Computed values

With r2SCAN+rVV10, we obtain for cubic GeTe (Fm-3m) a modulus of rigidity of 48 GPa and a Young's modulus E of 111 GPa. When GeTe (R3m) is measured, the shear modulus is 23.4 GPa (ultrasonic pulse-echo time of flight). When GeTe (rhombohedral, R3m) is measured, the Young's modulus is 58.5 GPa (ceramic, 300 K, derived from ultrasonic sound velocities).
Calculations on Y<sub>3</sub>MoN<sub>5</sub> (P6<sub>3</sub>mc) with r²SCAN yield a mean atomic volume of 15.1 Å³/atom.
Calculations on Li<sub>7</sub>Nb<sub>12</sub>O<sub>24</sub> (P-1) with r²SCAN yield a D<sub>calc</sub> of 5.49 g/cm3, a signed distance to the hull of all other phases (positive above) of 75 meV atom⁻¹, a cohesive energy of the solid of 6.23 eV per atom and a density of states at the Fermi energy of 0.14 per eV per atom.
Calculations on LiF (Fm-3m) with HSE yield a calculated minimum direct energy gap of 11.79 eV. When it is measured, the band gap is 13.7 eV (rock salt, mostly low-temperature values).